Simulation summary

At the r2SCAN+SOC level, kesterite copper zinc tin sulphide (+2% strain applied along the [001] axis) shows a volume of 20 Å³/atom. Measurements on unstrained Cu2ZnSnS4 (I-4) find a volume of 20.02 Å³/atom (293 K, diffraction).

According to mBEEF, tetragonal ordered Ge0.5Si0.5NbSb (P-4m2, #115) has a formation energy of -0.4 eV/atom.

According to r2SCAN+SOC, orthorhombic Y3Au3Ag3Al2Ga (Imm2, #44) (remark: doubtful: it includes the strain energy of another functional's geometry) has a formation energy of -0.6 eV/atom.

At the PBEsol+SOC level, tetragonal KMnSe2 (I-4m2, #119) (same cell size and shape as KMnTe2) shows a net magnetic moment of 1.0 μB/atom.